Calculated properties

CsPbBr₂I (Imma, no. 74), atomic ordering with C2/m symmetry by PBE+D3(BJ) -> harmonic average of the effective mass of holes over crystal directions 0.140 m₀
LaB₂ (P6/mmm, no. 191), -1.5% (11-20) biaxial strain by GGA-PBE -> density of states N(E) averaged over approximately E_F ± 0.2 eV 0.527 states/eV per atom, average Fermi velocity 5.479 10⁵ m/s, ⟨σ_∥⟩ (tension positive) -4.161 GPa
HgInAl (F-43m) by SevenNet-0 (machine-learned potential) (remark: without LO-TO splitting) -> highest-frequency Γ mode without LO–TO splitting 115 1/cm
Nb2CAs MAX phase (P63/mmc), +2.4% biaxial strain in the (0001) plane, other dimensions held by WC -> density of states N(E) averaged over approximately E_F ± 0.2 eV 0.345 states/eV per atom
Zr₂NbVSi₄ (Pmmm, no. 47) by GGA-PBE -> ρ 5.585 g cm⁻³, mean nearest-neighbor separation 2.647 angstrom, length of lattice vector a 3.689 angstrom, length of lattice vector b 4.609 angstrom, lattice parameter c 7.671 angstrom, avg. NN distance at the Zr site (12 neighbors) 2.870 angstrom
HfVO₄ (Cmmm, no. 65), under uniaxial strain of -0.8% in the [100] direction by GGA-PBEsol -> cell volume per atom 11 Å^3/atom
ordered AlSb₀.₇₅As₀.₂₅ (P-43m, no. 215) by mBJ -> m_e* 0.21 m₀
NaLuS₂ (R-3m, no. 166), [1-100], [11-20] shear strain component = +1.2% by r2SCAN meta-GGA (remark: doubtful) -> m_e* 0.51 m₀
NbW₃S₇Se (Cm, no. 8), under uniaxial strain of -1% in the [100] direction by PBE+D3(BJ) -> length of lattice vector a 24.54 angstrom, length of lattice vector b 3.209 angstrom, lattice parameter c 5.559 angstrom, ρ 7.371 g cm⁻³, mean nearest-neighbor separation 2.421 angstrom, shortest W–neighbor distance in the first coordination shell 2.403 angstrom
ZrPb₃ (I4/mmm, no. 139) by GGA-PBE (remark: doubtful) -> average Fermi velocity 4.800 10⁵ m/s
Sc2In2GaN5 (Cm) by GGA-PBEsol -> cell volume per atom 11 Å^3/atom
1T-PtTe₂, under uniaxial strain of +1% in the [0001] direction by r2SCAN+rVV10 -> cell volume per atom 25 Å^3/atom [measured: unstrained PtTe2 (P-3m1): volume = 24.43 Å³/atom (diffraction)]
zinc-blende ZnO, -4.5% (110) biaxial strain by WC (remark: without LO-TO splitting) -> highest-frequency Γ mode without LO–TO splitting 437 1/cm [measured: unstrained ZnO (P63mc): highest zone-centre phonon = 551.7 cm⁻¹ (single crystal, 10 K, inelastic neutron scattering)]
ordered Ta₀.₅Nb₀.₅As₀.₅P₀.₅ (Cm, no. 8) by SevenNet-l3i5 (machine-learned potential) -> G_H 87.72 GPa, Young's modulus E in the Hill approximation 227.1 GPa, Poisson's ratio (Voigt–Reuss–Hill average) 0.294, isotropic aggregate V_P 5.694 km s⁻¹, isotropic aggregate V_S 3.073 km s⁻¹, elastic-constant Debye temperature T_D 397.4 K
FeSi-type MnSi, ε_biax = +3% in the (111) plane, all other strains zero by DFT-LDA -> density of states N(E) averaged over approximately E_F ± 0.2 eV 0.876 states/eV per atom, spin polarisation near the Fermi level 4.43 %, largest single-site spin moment (m_max) 1.821 Bohr magnetons [measured: unstrained MnSi (B20, P213): ordered moment = 0.4 μB (for Mn, approximate, low-temperature helical phase)]
Ca₂BiTaO₆ (I4/m, no. 87) by GGA-PBE -> m_e* 0.65 m₀
Ba₃ZrTi₂O₉ (Cmmm, no. 65) by GGA-PBE -> distance from oxygen to the furthest atom in its first coordination sphere 2.122 angstrom
WGe (P-6m2, no. 187) by PET-OMat-S (machine-learned potential) -> G_H 78.19 GPa, Young's modulus E in the Hill approximation 208.3 GPa, C11 245.3 GPa, C12 162.1 GPa, C13 186.6 GPa, C33 335.4 GPa
InSi2PO8 (I-4m2) by vdW-DF-C09 -> ΔH_f -1.8 eV/atom
hexagonal La₂O₃ (P-3m1, no. 164), under uniaxial strain of +2% in the [11-20] direction by GGA-PBEsol -> lowest optical-branch frequency at the BZ center (negative for an imaginary mode) 103.5 1/cm
SnGe₂N₄ (Pm, no. 6), ε = -2.25% along [100], all other strain components zero by MACE-MPA-0 (machine-learned potential) -> strain energy 3.333 meV/atom, uniaxial stress (+ tensile, − compressive) -3.384 GPa
ordered In₀.₅Al₀.₅N (R-3m, no. 166) by GGA-PBEsol -> lowest optical-branch frequency at the BZ center (negative for an imaginary mode) 184.7 1/cm
In₄Al₂As₅Sb (Cm, no. 8), +1% (100) biaxial strain by PET-OMAD-S (machine-learned potential) -> cell volume per atom 28 Å^3/atom
ordered Sn₀.₅Si₀.₅C (P3m1, no. 156), +2.4% (0001) biaxial strain by r2SCAN meta-GGA -> theoretical smallest direct gap 1.912 eV